According to r2SCAN meta-GGA, an isolated sheet of VSb3Se8 in R-3m, No. 166 (1-layer) has a workfunction of 5.6 eV.
According to GGA-PBEsol, the (11-20) face of barium palladium phosphide BaPdP in P-6m2, No. 187 (4.2 Å slab) has a workfunction of 2.8 eV.
According to GGA-PBEsol, the (0 0 1) face of chromium cobalt phosphide CrCoP in Pnma, No. 62 (9.9 Å slab) has a workfunction of 4.4 eV.
At the HSE06 hybrid DFT level, the (0 1 0) face of Sr3In2Sn2 intermetallic in Immm, No. 71 (9.8 Å slab) shows a workfunction of 3.2 eV.
According to GGA-PBEsol, the (0 0 1) face of NiAuSn2 intermetallic in Pmmn, No. 59 (9.0 Å slab) has a workfunction of 4.6 eV.
At the HSE06 hybrid DFT level, the (010) surface of TiTaMo4 in Cmmm (9.5 Å film) shows a workfunction of 3.9 eV.
According to HSE06 hybrid DFT, the (0001) face of manganese platinum antimonide MnPt3Sb8 in R-3, No. 148 (3.7 Å slab) (remark: not the ground state) has a workfunction of 4.4 eV.
According to r2SCAN meta-GGA, the (10-10) face of Sc4RhCu2Ga intermetallic in R-3m, No. 166 (5.3 Å slab) has a workfunction of 3.4 eV.
At the SCAN+rVV10 level, the (1 1 0) face of Ag9Cu intermetallic in P4/m, No. 83 (13.5 Å slab) shows a workfunction of 4.2 eV.
At the GGA-PBEsol level, the (110) surface of Nb2RhAu2 in Immm (9.3 Å film) shows a workfunction of 4.9 eV.
According to MS-PBEl, the (1 0 0) face of zirconium aluminum silicide ZrAl2Si in I4/mmm, No. 139 (9.6 Å slab) has a workfunction of 4.4 eV.
According to r2SCAN+rVV10, the (11-20) surface of NiCu5 in P-3m1 (5.0 Å film) has a workfunction of 4.5 eV.
According to r2SCAN-L, the (0 0 1) face of Pt2Pd8Sn intermetallic in C2/m, No. 12 (17.8 Å slab) has a workfunction of 4.8 eV.
At the HSE06 hybrid DFT level, a LaCoGeN(1 0 0) slab in P4/nmm, No. 129 (3.8 Å slab) (remark: doubtful) shows a workfunction of 3.0 eV.
According to SG4, the (11-20) surface of Po in R-3m (11.9 Å film) has a workfunction of 4.3 eV.
According to SG4, the (11-20) face of mercury bismuth arsenide HgBiAs in R3m, No. 160 (4.0 Å slab) has a workfunction of 4.3 eV.
According to r2SCAN meta-GGA, the (1 1 0) face of iron germanide Fe4Ge in I4/m, No. 87 (13.1 Å slab) has a workfunction of 4.2 eV.
According to r2SCAN+rVV10, the (11-20) surface of W2MoCrN4 in P-6m2 (5.6 Å film) has a workfunction of 4.4 eV.
According to r2SCAN meta-GGA, the (110) surface of PtAu5Ag4 in P4/mmm (8.1 Å film) has a workfunction of 4.7 eV.
According to DFT-LDA, the (1 1 0) face of FeNiCu2 intermetallic in P4mm, No. 99 (5.3 Å slab) has a workfunction of 4.8 eV.
According to GGA-PBEsol, the (001) surface of MoNiB2 in Pnma (4.5 Å film) has a workfunction of 4.7 eV.
At the r2SCAN+SOC level, the (1 1 0) face of TiTa4W5 intermetallic in P4/mmm, No. 123 (4.5 Å slab) shows a workfunction of 4.7 eV.
According to WC, a Hf6C3N2O(1 0 0) slab in C2/m, No. 12 (6.8 Å slab) has a workfunction of 2.7 eV.
According to GGA-PBEsol, the (1 0 1) face of Zr5VRu4 intermetallic in P4/mmm, No. 123 (12.7 Å slab) has a workfunction of 3.8 eV.
According to HSE06 hybrid DFT, the (0 1 0) face of scandium titanium germanide ScTiGe4 in Amm2, No. 38 (5.6 Å slab) has a workfunction of 4.4 eV.
At the r2SCAN meta-GGA level, the (110) surface of Y5RuIr4 in P4/mmm (7.2 Å film) shows a workfunction of 3.8 eV.
At the HISS level, the (0 0 1) face of Ag5In2Sn2 intermetallic in P-1, No. 2 (11.2 Å slab) shows a workfunction of 4.0 eV.
At the BEEF-vdW level, the (1 0 0) face of CaTaIr intermetallic in P4/nmm, No. 129 (11.1 Å slab) shows a workfunction of 3.7 eV.
At the r2SCAN+SOC level, the (0 0 1) face of Te (tellurium) in Pm-3m, No. 221 (13.0 Å slab) (remark: doubtful) shows a workfunction of 4.8 eV. As measured, Te (P3121) has a work function of 4.95 eV.
At the HSE06 hybrid DFT level, the (10-10) face of hafnium vanadium nitride Hf2VN3 in P-3m1, No. 164 (8.1 Å slab) (remark: doubtful) shows a workfunction of 3.6 eV.
According to r2SCAN meta-GGA, the (0001) face of Mn3Fe intermetallic in P63/mmc, No. 194 (11.7 Å slab) has a workfunction of 5.0 eV.
At the HISS level, the (010) surface of MgPtPd4 in Cmmm (11.6 Å film) shows a workfunction of 5.0 eV.